According to HSE06 hybrid DFT, O₆VY₃ [Cmc2₁] has a calculated smallest direct gap of 3.19 eV. At the HSE06 hybrid DFT level, Cr₅O₈Rb [C2/m] shows a calculated smallest direct gap of 4.37 eV. According to HSE06 hybrid DFT, Ag₂O₁₁Ta₄ [R3̄c] has a calculated smallest direct gap of 4.20 eV, a calculated E_g (with SOC) of 4.10 eV and a calculated direct gap E_g,dir with spin-orbit coupling included of 4.15 eV. Measurements on Ag2O11Ta4 (R-3c) find a band gap of 3.9 eV (powder). According to HSE06 hybrid DFT, monoclinic sodium azide has a calculated smallest direct gap of 5.80 eV and a calculated E_g (with SOC) of 5.35 eV. At the r2SCAN+rVV10 level, C16H8O8Th [C2/c] shows a calculated smallest direct gap of 3.15 eV and a calculated E_g (with SOC) of 3.15 eV. At the HSE06 hybrid DFT level, CeKMo₂O₈ [P3̄m1] shows a calculated smallest direct gap of 3.02 eV. According to r2SCAN meta-GGA, Cs₄H₄Te₂O₁₀·10H₂O [P1̄] has a calculated smallest direct gap of 4.01 eV and a calculated E_g (with SOC) of 4.00 eV. At the HSE06 hybrid DFT level, AuAsSe4 [P-1] shows a calculated smallest direct gap of 1.76 eV, a calculated E_g (with SOC) of 1.53 eV and a calculated direct gap E_g,dir with spin-orbit coupling included of 1.78 eV. At the HSE06 hybrid DFT level, Cs2Ag2HfS4 [C222] shows a calculated smallest direct gap of 3.66 eV, a calculated E_g (with SOC) of 3.15 eV and a calculated direct gap E_g,dir with spin-orbit coupling included of 3.64 eV. According to HSE06 hybrid DFT, C₁₄H₂₀N₄S [P2₁] has a calculated smallest direct gap of 2.87 eV and a calculated E_g (with SOC) of 2.83 eV. According to HSE06 hybrid DFT, Na₄Se₄Si [Pnma] has a calculated smallest direct gap of 3.24 eV and a calculated E_g (with SOC) of 3.23 eV. According to HSE06 hybrid DFT, (XeF2)(IF5) [I4/m] has a calculated smallest direct gap of 5.07 eV, a calculated E_g (with SOC) of 4.80 eV and a calculated direct gap E_g,dir with spin-orbit coupling included of 4.88 eV. According to HSE06 hybrid DFT, C₁₃H₁₀BrN₃O₂ [P1̄] has a calculated smallest direct gap of 3.92 eV and a calculated E_g (with SOC) of 3.87 eV. According to HSE06 hybrid DFT, C₁₀H₉N₃O₄ [P1̄] has a calculated smallest direct gap of 3.14 eV and a calculated E_g (with SOC) of 3.13 eV. According to HSE06 hybrid DFT, mercuric chloride [Pnma] has a calculated smallest direct gap of 4.13 eV, a calculated E_g (with SOC) of 4.12 eV and a calculated direct gap E_g,dir with spin-orbit coupling included of 4.12 eV. In experiments on it, the band gap is 4.4 eV. According to HSE06 hybrid DFT, CsMnTiOF5 [Imma] has a calculated smallest direct gap of 3.41 eV. According to HSE06 hybrid DFT, AlAm₃CoS₇ [P6₃] has a calculated smallest direct gap of 0.59 eV. At the HSE06 hybrid DFT level, CsGdS2 [R-3m] shows a calculated smallest direct gap of 3.13 eV. At the HSE06 hybrid DFT level, C₁₃H₁₆N₆O [P1̄] shows a calculated smallest direct gap of 4.26 eV and a calculated E_g (with SOC) of 4.13 eV. According to HSE06 hybrid DFT, H₆IrNa₃ [Pnma] has a calculated smallest direct gap of 4.66 eV, a calculated E_g (with SOC) of 4.30 eV and a calculated direct gap E_g,dir with spin-orbit coupling included of 4.30 eV. According to HSE06 hybrid DFT, Cl₁₂La₇P [R3̄] has a calculated smallest direct gap of 0.26 eV, a calculated E_g (with SOC) of 0.26 eV and a calculated direct gap E_g,dir with spin-orbit coupling included of 0.26 eV. According to HSE06 hybrid DFT, Cr₂Mg₂O₇ [C2/m] has a calculated smallest direct gap of 1.03 eV. At the r2SCAN+U level, CaMn₄O₈ [C2/m] shows a calculated smallest direct gap of 1.63 eV. According to r2SCAN+rVV10, GeHfS₄ [Cmc2₁] has a calculated smallest direct gap of 1.13 eV and a calculated E_g (with SOC) of 1.05 eV.